| crystal | space group | system | experiment | functional | calculated band gap [eV] |
|---|---|---|---|---|---|
| MnFe2 intermetallic | Fmmm, No. 69 | under biaxial strain of -1.6% in the (010) plane | - | DFT-PBE | 0.0 |
| IrRhAl6 intermetallic | P-6m2, No. 187 | in the unit cell of IrRhCu6 | - | vdW-DF-cx | 0.0 |
| Ga3P2As | Cc, No. 9 | under biaxial strain of -1% in the (001) plane | - | HSE06@PBE | 2.1 |
| GaPO4 | I-4, No. 82 | under uniaxial strain of +3.6% in the [110] direction | unstrained GaPO4 (P3121): band gap = 7.1 eV | HSE06@PBE | 6.8 |
| indium gallium aluminum phosphide (InGaAlP3) | P3m1, No. 156 | - | - | DFT (LDA) | 0.9 |
| strontium zirconium tin oxide (Sr2ZrSnO6) | I4/m, No. 87 | 2.5 GPa | - | DFT-PBE | 4.3 |
| MgSiSe3 | Cm, No. 8 | 1.5 GPa | - | HSE06@PBE | 1.6 |
| zincblende AlP | - | - | band gap = 2.45 eV (300 K, indirect absorption edge) | HSE06@PBE | 2.3 |